Simulation summary

Cd1 S2 Zn1 (space group P3m1); PBE+D3(BJ); volume per atom 22.4 Å³ per atom
Al1 Eu1 P2 Zn1 (space group P21/m), +1.5% axial strain in the [010] direction; DFT (PBE); magnetic moment per atom 1.40 Bohr magnetons per atom
GaAlO3 (space group R3c); DFT (PBEsol); effective mass of electrons 0.33 m_e
CuIn4 (space group Ccce); DFT (PBE); theoretical band-gap energy 0.00 eV
B4 Fe3 Os1 (space group Pm); DFT (PBE); cell parameter a 4.101 angstrom; unit-cell parameter b 2.957 angstrom; cell parameter along the c axis 5.671 angstrom; density 9.684 g/cm3; mean nearest-neighbour distance 1.976 angstrom; lattice angle β of the conventional cell 90.05 degrees
Ba1 Fe2 Hf1 O6 (space group R32); WC (remark: not the ground state); D(E) averaged from about 0.2 eV below to about 0.2 eV above E_F 0.497 states/eV per atom; spin polarisation in the vicinity of the Fermi level -51.87 %; largest single-site spin moment (m_max) 3.324 μB
Na2 Se4 W1 (space group P-62m); MACE-MPA-0 (machine-learned potential); ΔH_f -0.52 eV/atom
Hf1 S4 Sn1 (space group P-3m1); r2SCAN+rVV10; ΔH_f -1.23 eV/atom
S2 Zr1, two-dimensional (2D) nanosheet, lattice fixed to that of SnS2; DFT-LDA; theoretical lowest direct bandgap 1.567 eV
Ba1 O6 Pb1 Ti2 (space group P4mm); r2SCAN meta-GGA (remark: doubtful); reciprocal of the direction-averaged inverse hole effective mass 1.611 m_e
Cd1 O1 (space group F-43m), -0.75% (001) biaxial strain; DFT (PBEsol) (remark: without LO-TO splitting); highest Γ-point phonon frequency 345 cm⁻¹ [experiment: unstrained Cd1 O1 (rocksalt, Fm-3m): highest zone-centre phonon = 262 cm⁻¹ (infrared measurements)]
Mg1 O1, +2% (001) biaxial strain; rigid-ion Morse (force field); volume per atom 9.8 Å³ per atom [experiment: unstrained Mg1 O1 (Fm-3m): volume = 9.34 Å³/atom (300 K, diffraction)]